{"formula": "Zr6AlSn", "sg": "Pm-3", "case": "neutral Zr-on-Sn antisite, 32-atom cell", "xc": "LDA", "density of states within about 0.4 eV of the Fermi level [states/eV per atom]": 1.168}
{"formula": "titanium carbide Ti8C5", "sg": "R-3m", "xc": "r2SCAN", "density [g/cm³]": 4.566, "mean distance to the nearest neighbour [Å]": 2.114, "lattice constant a [Å]": 6.128, "lattice constant c [Å]": 14.86, "mean distance from Ti to its 3 nearest neighbours [Å]": 2.120, "measured": "a = 6.115, c = 14.9 Å (trigonal ordered)"}
{"formula": "hcp elemental cadmium", "sg": "P6_3/mmc", "case": "(0001) surface, slab thickness = 13.2 Å", "xc": "PET-MAD-S 1.6 (machine-learned potential)", "surface energy [J/m2]": 0.35, "measured": "Cd (phase not stated): mean surface energy = 0.675 J/m² (563 to 573 K)"}
{"formula": "niobium tin platinum sulfide NbSnPtS6", "sg": "Cm", "xc": "PBE+D3(BJ)", "density of states within about 0.2 eV of the Fermi level [states/eV per atom]": 0.401}
{"formula": "beta1-Cu3Al", "sg": "Fm-3m", "case": "(110) surface, 4.1 Å film", "xc": "PBE", "mean distance to the nearest neighbour [Å]": 2.536, "distance between the film's outermost nuclei [Å]": 2.301, "shortest distance between two atoms [Å]": 2.536}
{"formula": "YBiAlGaO6", "sg": "R3", "xc": "SCAN", "electron effective mass [m_e]": 0.47}
{"formula": "zincblende boron monophosphide", "xc": "PBEsol+D3(BJ)", "formation energy [eV/atom]": -0.45, "measured": "formation enthalpy = -115.5 kJ/mol (298 K, fluorine combustion calorimetry)"}
{"formula": "PtPd2 intermetallic", "sg": "I4/mmm", "xc": "r2SCAN", "density of states within about 0.2 eV of the Fermi level [states/eV per atom]": 1.895, "mean Fermi velocity [10⁵ m/s]": 3.069}
{"formula": "Mg4Ni3 intermetallic", "sg": "C2/m", "xc": "r2SCAN", "lattice constant a [Å]": 9.812, "lattice constant b [Å]": 4.227, "lattice constant c [Å]": 5.898, "density [g/cm³]": 4.088, "mean distance to the nearest neighbour [Å]": 2.456, "β of the conventional cell [°]": 114.8}
{"formula": "PdAu2 intermetallic", "sg": "Cmcm", "case": "(001) surface, slab thickness = 4.1 Å", "xc": "PET-OMat-S (machine-learned potential)", "surface energy [J/m2]": 1.14}
{"formula": "A-type lanthanum sesquioxide", "case": "(0001) surface, slab thickness = 12.1 Å", "xc": "PBE", "ionization potential [eV]": 5.47}
{"formula": "Ta3NbN4Br4", "sg": "P3m1", "xc": "LDA", "density of states within about 0.4 eV of the Fermi level [states/eV per atom]": 0.402, "energy of mixing from NbNBr and TaNBr in the P3m1 structure [meV/atom]": 20.77}
{"formula": "Hf2SSe3", "sg": "C2/m", "xc": "optB88-vdW", "remark": "doubtful", "electron effective mass [m_e]": 0.43}
{"formula": "GeSi3", "sg": "P21/m", "xc": "PBE", "calculated smallest direct gap [eV]": 0.309}
{"formula": "HgTe (mercury(II) telluride)", "sg": "F-43m", "case": "(110) surface, slab thickness = 9.4 Å", "xc": "HSEsol", "calculated smallest direct gap [eV]": 1.137, "measured": "bulk HgTe (F-43m): band gap = 0.0 eV (300 K)"}
{"formula": "tin germanide SnGe", "sg": "Fmmm", "case": "(100) surface, slab thickness = 11.0 Å", "xc": "PBE", "calculated band gap [eV]": 0.00}
{"formula": "ZnGePAs", "sg": "R3m", "case": "(11-20) surface, 8.0 Å film", "xc": "optB86b-vdW", "ionization potential [eV]": 5.06}
{"formula": "LaYO2H2", "sg": "P4/nmm", "xc": "PBE", "energy of mixing from LaOH and YOH in the P4/nmm structure [meV/atom]": 20.13}
{"formula": "Ti (titanium)", "sg": "Fm-3m", "case": "neutral titanium vacancy (V_Ti), vs. pure elements, 27 atoms/cell", "xc": "MEAM (force field)", "formation energy [eV]": 1.74, "measured": "Ti (P63/mmc): vacancy formation energy = 1.27 eV"}
{"formula": "alpha-germanium(II) selenide", "case": "ultrathin sheet, 3-layer", "xc": "HSE06@PBE", "calculated band gap [eV]": 1.39, "measured": "GeSe (Pnma): band gap = 1.26 eV (nanostructure, 4 layers, diffuse reflectance)"}
{"formula": "magnesium cadmium zinc oxide Mg2CdZn3O6", "sg": "Cm", "xc": "PBEsol", "electron effective mass [m_e]": 0.19}
{"formula": "rock-salt NaCl", "sg": "Fm-3m", "case": "neutral Cu interstitial, 32-atom cell", "xc": "PBEsol", "calculated widest gap near the Fermi level [eV]": 2.400, "calculated gap between filled and empty levels [eV]": 0.000, "measured": "undoped NaCl (NaCl structure, Fm-3m): band gap = 8.6 eV"}
{"formula": "AgAlTe2 (silver aluminum ditelluride)", "sg": "R-3m", "case": "neutral lithium interstitial (Li_i), vs. pure elements, 28 atoms/cell", "xc": "RPBE", "remark": "doubtful: it includes the strain energy of another functional's geometry", "formation energy [eV]": -0.56}
{"formula": "TiNbSi4", "sg": "F222", "case": "(110) surface, 6.3 Å film", "xc": "PBE", "mean distance to the nearest neighbour [Å]": 2.457, "distance between the film's outermost nuclei [Å]": 5.643, "shortest distance between two atoms [Å]": 2.386}
{"formula": "In3AsSb2", "sg": "Imm2", "case": "(010) surface, slab thickness = 13.8 Å", "xc": "PBE0+D3(BJ)", "electron affinity [eV]": 3.89}
{"formula": "PtNiCu2 intermetallic", "sg": "C2/m", "xc": "r2SCAN", "calculated band gap [eV]": 0.00}
{"formula": "GeBi4Te7", "sg": "P-3m1", "case": "neutral Bi vacancy (site 1 of 2), 36-atom cell", "xc": "rVV10", "remark": "doubtful: the moment doesn't fit the electron count, so bands are partly filled on this k-mesh", "net spin moment of the cell [μB]": 0.739, "largest spin moment on one atom [μB]": 0.069}
{"formula": "vanadium tantalum carbide VTaC2", "sg": "R-3m", "case": "tungsten substitutional on vanadium (W_V), doped with 25% tungsten", "xc": "PBEsol", "density of states within about 0.4 eV of the Fermi level [states/eV per atom]": 0.402}
{"formula": "C15 CaAl2", "sg": "Fd-3m", "case": "Ge substituting for Al, 1 in 16", "xc": "PBE", "density of states within about 0.4 eV of the Fermi level [states/eV per atom]": 0.473}
{"formula": "B2AlAsSb2", "sg": "P3m1", "case": "P substituting for As, 1 in 4", "xc": "PBEsol", "lattice constant a [Å]": 3.773, "lattice constant c [Å]": 9.408, "mean distance from the doped site to its nearest neighbour [Å]": 1.978, "change in volume per atom [%]": -1.028}
{"formula": "TaC (tantalum(IV) carbide)", "sg": "F-43m", "case": "(110) surface, slab thickness = 5.1 Å", "xc": "rev-vdW-DF2", "work function [eV]": 4.28, "measured": "TaC (Fm-3m): work function = 3.8 eV"}
{"formula": "AgBiOCl2", "sg": "Cmcm", "xc": "r2SCAN+rVV10", "remark": "doubtful: differences from other cells or methods may come from unequal k-meshes, smearings or other settings", "electron effective mass [m_e]": 0.45}